{"formula": "ordered Mg₀.₂₅Cd₀.₇₅Te₀.₂₅S₀.₅Se₀.₂₅", "sg": "Pm", "xc": "DFT (LDA)", "atomic volume [Å³/atom]": 26.7}
{"formula": "ZnAl4As4S", "sg": "R3m", "case": "+2.4% biaxial strain in the (0001) plane", "xc": "DFT (r2SCAN)", "atomic volume [Å³/atom]": 23.1}
{"formula": "MnCo2Al", "sg": "Fm-3m", "xc": "vdW-DF-C09", "atomic volume [Å³/atom]": 11.3}
{"formula": "Pt₃Co", "sg": "I4/mmm", "xc": "hybrid DFT (HSE06)", "atomic volume [Å³/atom]": 14.7, "observed": "Pt3Co (Pm-3m): volume 14.06 Å³/atom (diffraction)"}